Computed values

HSE06 run on InPO4 in Pnma finished: calculated direct band gap = 5.17 eV
r²SCAN+rVV10 run on ordered Cd1.5Zn3.5Cl8 in P-1, no. 2 finished: calculated direct band gap = 2.78 eV
HSE06 run on Ge2NbF9 in P-3c1, no. 165 finished: calculated direct band gap = 4.39 eV, calculated band gap in the presence of spin-orbit coupling = 4.36 eV
r²SCAN+U run on MoO3 in P213 finished: calculated direct band gap = 2.83 eV; vs experiment: MoO3 (orthorhombic alpha-MoO3, Pnma): smallest direct gap = 3.2 eV (nanostructure, diffuse reflectance spectroscopy)
HSE06 run on SmAlO3 in Pnma (remark: 4f levels left out) finished: calculated direct band gap = 6.37 eV
HSE06 run on cubic SrF2 in Fm-3m, no. 225 finished: calculated direct band gap = 9.12 eV
HSE06 run on ZnBeTe2 in I-42d, no. 122 finished: calculated direct band gap = 2.87 eV, calculated band gap in the presence of spin-orbit coupling = 2.49 eV
HSE06 run on Cd(SH)Cl in P63mc, no. 186 finished: calculated direct band gap = 3.68 eV
HSE06 run on Cs2K2MgIn2As4 in C2/m, no. 12 finished: calculated direct band gap = 1.82 eV
HSE06 run on Rb3NaRuBr6 in R-3c, no. 167 finished: calculated direct band gap = 3.18 eV
HSE06 run on BaGa2Te4 in I422, no. 97 finished: calculated direct band gap = 1.58 eV, ρ = 5.24 g/cm^3, E_hull (compound itself excluded from the hull) = 9 meV atom⁻¹
HSE06 run on RbNaLu2O4 in P-6m2, no. 187 finished: calculated direct band gap = 5.22 eV, calculated band gap in the presence of spin-orbit coupling = 5.17 eV
HSE06 run on Li2ZnNi3O8 in P213 finished: calculated direct band gap = 2.79 eV
HSE06 run on HgPdO2 in C2/m, no. 12 finished: calculated direct band gap = 2.45 eV
r²SCAN+U run on CaTi3O5 in P21/m, no. 11 finished: calculated direct band gap = 0.13 eV
HSE06 run on Ca2CuCl5 in P-1 finished: calculated direct band gap = 4.65 eV